With HSE06 hybrid DFT, we obtain for an isolated sheet of trigonal MnPd$_{2}$O$_{6}$ (manganese palladium oxide) [P-31m, No. 162] (1L) a computed band gap of 3.3 eV.

Calculations on rhombohedral intermetallic Pt$_{2}$Ag$_{3}$ [R-3m, No. 166] with r2SCAN+SOC yield a computed band gap of 0.0 eV.

With LDA (VWN), we obtain for hexagonal intermetallic ScPdSn [P-62m, No. 189] a computed band gap of 0.0 eV.

Calculations on monoclinic Tl$_{2}$ZrBr$_{6}$ (thallium zirconium bromide) [C2/m, No. 12] with HSE12 yield a computed band gap of 4.0 eV.

Calculations on the (101) surface of tetragonal intermetallic Zr$_{4}$Ru [I4/m, No. 87] (12.1 Å thick) with HSEsol yield a computed band gap of 0.0 eV.

With DFT (PBEsol), we obtain for monoclinic HfTa$_{3}$SiGe [C2, No. 5] a computed band gap of 0.0 eV.

Calculations on tetragonal intermetallic Mg$_{2}$ZrRh [I4/mmm, No. 139] with HISS yield a computed band gap of 0.0 eV.

Calculations on full-Heusler VCo$_{2}$Ga with DFT (PBEsol) yield a computed band gap of 0.0 eV.

Calculations on the (100) surface of orthorhombic Ca$_{2}$ZrO$_{4}$ (calcium zirconium oxide) [Pbam, No. 55] (11.4 Å thick) with HSE06 hybrid DFT yield a computed band gap of 3.8 eV.

Calculations on the (100) surface of CrB-type manganese monoboride (8.7 Å thick) with SOGGA yield a computed band gap of 0.0 eV. As measured, bulk MnB (Pnma) has a band gap of 0 eV (a metal, no gap).

Calculations on an isolated sheet of rhombohedral magnesium telluride [R-3m, No. 166] (1L) with HSE06+D3 yield a computed band gap of 3.8 eV. In the lab, bulk MgTe (phase not stated) shows a band gap of 3.49 eV.

With r2SCAN+D3(BJ)-ATM, we obtain for the (001) surface of monoclinic SrAg$_{2}$Te$_{2}$ (strontium silver telluride) [C2/c, No. 15] (10.1 Å thick) a computed band gap of 1.9 eV.

Calculations on a sheet of TaSe2 [P-6m2] (3 layers) with HSE06+D3(BJ) yield a computed band gap of 0.0 eV. In the lab, bulk TaSe2 (P63/mmc) shows a band gap of 0 eV (a metal, no gap).

With HSE06 hybrid DFT, we obtain for YPt4Ge [Pmma] a computed band gap of 0.0 eV.

Calculations on tetragonal MoRh$_{6}$Ge (molybdenum rhodium germanide) [P4/mmm, No. 123] with optB86b-vdW yield a computed band gap of 0.0 eV.

Calculations on PtTeCl2 [P-1] with DD-RSH-CAM yield a computed band gap of 2.0 eV.